| formula | space group | system | functional | remark | result | experiment |
|---|---|---|---|---|---|---|
| AuCu3-type YTl3 | - | (111) facet, 10.8-Å-thick slab | sX-LDA | - | theoretical band gap 0.00 eV | bulk YTl3 (L1_2, Pm-3m): band gap 0 eV (a metal, no gap) |
| HfZr2N | Cmc21 | neutral Hf monovacancy (VHf), 32 atoms per supercell, pure elements as reference | r²SCAN+D3(BJ) | doubtful: it includes the strain energy of another functional's geometry | formation energy 4.28 eV | - |
| Ru3Pt2Ni | P3m1 | (11-20) facet, 5.4-Å-thick slab | PBEsol | - | vacuum work function 4.88 eV | - |
| SnAs | R3m | two-dimensional crystal, layer number N = 1 | HSE06+D3(BJ) | - | E_vac − E_CBM 3.90 eV | - |
| ordered Cr3Sn0.75Si0.25 | Fm-3 | - | r2SCAN | - | average volume per atom 12.9 A^3/atom | - |
| Ca2HgBr6 | C2/m | two-dimensional crystal, 3 layers thick | HSE12s+SOC | - | E_vac − E_CBM 4.70 eV | - |
| alpha-AgGaO2 | R-3m | - | r2SCAN | - | lattice parameter a 2.984 Å; c lattice constant 18.63 Å | a = 2.991, c = 18.555 Å (3-layer polytype, powder XRD) |
| ordered Sn0.25Ge0.75 | I-42d | neutral Sn monovacancy (VSn), supercell of 32 atoms | HSE06 | - | DOS near EF (about ±0.4 eV) 0.162 states/eV per atom | - |
| Tl2ZrBr6 | C2/m | substitutional Zn impurity at the Tl site (ZnTl), 1-in-8 replacement | PBEsol | - | total spin moment per cell 1 Bohr magnetons; largest on-site spin moment 0.235 Bohr magnetons | - |
| MgCdZnS3 | Cm | substitutional Ga impurity at the Cd site (GaCd), doped with 16.7% gallium | r2SCAN | - | lattice parameter a 13.26 Å; lattice constant b 3.962 Å; c lattice constant 5.649 Å; average distance from the dopant site to its 4 nearest neighbors 2.494 Å; change in average atomic volume -0.149 % | - |
| ZnSe | P42/mnm | (101) facet, 10.4-Å-thick slab | HSE06 | - | ionization potential 6.36 eV | ZnSe (F-43m): ionisation energy 6.7 eV (approximate value) |
| NiMoO4 | Cmcm | (110) facet, 14.1-Å-thick slab | r2SCAN | - | E_vac − E_CBM 4.13 eV | - |
| Mg6NiO8 | Fm-3m | neutral Mg interstitial (Mg_i), supercell of 30 atoms | optB86b-vdW+U | - | theoretical widest gap in the density of states around EF 1.278 eV; theoretical HOMO-LUMO energy gap ΔEHL 0.551 eV | - |
| TaRh2Zn | I4/mmm | - | r2SCAN | - | E_form -0.65 eV per atom | - |
| La2Ni3IrGe4 | Cmm2 | - | PBEsol | - | DOS near EF (about ±0.4 eV) 0.678 states/eV per atom | - |
| Sr2Pt4AlSi3 | P-4m2 | neutral Al antisite on the Sr site (AlSr), supercell of 30 atoms | rev-vdW-DF2 | - | DOS near EF (about ±0.4 eV) 0.469 states/eV per atom | - |
| RuNi2Cu | R3m | (11-20) facet, 5.1-Å-thick slab | GAM | - | DOS near EF (about ±0.2 eV) 1.538 states/eV per atom; electron spin polarization in an energy window around EF -47.05 %; largest on-site spin moment 1.562 Bohr magnetons | - |
| Mg3BN3 | P4/mmm | substitutional Ni impurity at the B site (NiB), 1-in-4 replacement | r2SCAN | - | substitution energy E_sub 3.21 eV | - |
| CdZn5S5Se | Cm | substitutional As impurity at the S site (AsS) (site 1 of 5), 1-in-15 replacement | LDA | doubtful: the moment doesn't fit the electron count, so bands are partly filled on this k-mesh | total spin moment per cell 0.723 Bohr magnetons; largest on-site spin moment 0.318 Bohr magnetons | - |
| RbCrI3 | C2/m | - | r²SCAN+rVV10 | - | largest on-site spin moment 3.844 Bohr magnetons | - |
| K2PtCl6-type K2TiCl6 | - | - | HSE06 | - | theoretical minimum direct energy gap 3.542 eV | - |
| Cs2IrClBr5 | I4mm | - | MACE-MPA-0 (machine-learned potential) | - | isotropic shear modulus μ (Hill approximation) 5.32 GPa; E_VRH 13.64 GPa; elastic stiffness c11 17.05 GPa; elastic stiffness c12 6.53 GPa; elastic stiffness c13 7.51 GPa; elastic stiffness c33 16.21 GPa | - |
| AgCu2O4 | C2/c | Zn substituting for Cu, 1 in 8 | r²SCAN+SOC | doubtful: it includes the strain energy of another functional's geometry | substitution energy E_sub -0.66 eV | - |
| Ni2Cu | C2/c | (001) surface, 10.1 Å film | HSE06 | doubtful: the cells may be in different spin or electronic states, so their differences needn't come from the stated change | DOS near EF (about ±0.2 eV) 0.230 states/eV per atom; electron spin polarization in an energy window around EF 8.24 %; largest on-site spin moment 0.976 Bohr magnetons | - |
| TiMoTaC3 | C2/m | (010) facet, 13.9-Å-thick slab | MACE-MPA-0 (machine-learned potential) | - | surface energy σ 2.97 J m⁻² | - |
| Y5SiSe5 | C2/m | (100) facet, 18.2-Å-thick slab | HSE06 | - | theoretical band gap 0.00 eV | - |
| NaBaTa2O6 | C2/m | C substituting for O (site 2 of 2), 1 in 18 | PBEsol | - | substitution energy E_sub 6.14 eV | - |
| RhZnSb | F-43m | neutral Zn monovacancy (VZn), 24 atoms per supercell, pure elements as reference | r2SCAN | - | formation energy 0.95 eV | - |
| LaPt2Zn2 | I4/mmm | - | PBEsol | - | DOS near EF (about ±0.4 eV) 0.443 states/eV per atom | - |
| Ag2Zn2Sn | P4/mbm | (100) facet, 7.8-Å-thick slab | PBEsol | doubtful | DOS near EF (about ±0.2 eV) 0.328 states/eV per atom | - |
| MgCu2SnSe4 | Pmn21 | substitutional Cd impurity at the Cu site (CdCu), 1-in-8 replacement | PET-OMAD-S (machine-learned potential) | - | substitution energy E_sub -0.31 eV | - |
| Mg3Ir2RhIn3 | P-62m | neutral In-on-Ir antisite, 27-atom cell, from the pure elements | optB88-vdW | doubtful: it includes the strain energy of another functional's geometry | formation energy 1.12 eV | - |